1. Ba2NbTiO6 [P4/mmm, tetragonal], applied [100]–[001] shear of +4.5%: LDA theoretical bandgap 0.00 eV
2. ordered Mg0.5Zn0.5O [R3m, rhombohedral], +2.4% equibiaxial strain in (0001), other strain components zero: rigid-ion Morse (force field) energy difference ΔE with respect to the unstrained lattice 12.62 meV/atom, mean in-plane stress (negative in compression) 6.700 GPa
3. Ta (tantalum) [Im-3m, cubic], pressurized to 5 GPa: PBE DOS within ~0.2 eV of E_F 1.317 states/eV per atom, Fermi-surface average of v_F 6.063 10⁵ m/s, directionally averaged bare plasma frequency 8.983 eV, direction-averaged ρλ 4.168 10⁻¹⁶ Ω m² [measured: Ta (Im-3m) at ambient pressure: plasma energy 7.2 eV (295 K, Drude fit)]
4. RbW2O6 [Fm-3m, cubic]: r2SCAN DOS within ~0.2 eV of E_F 0.146 states/eV per atom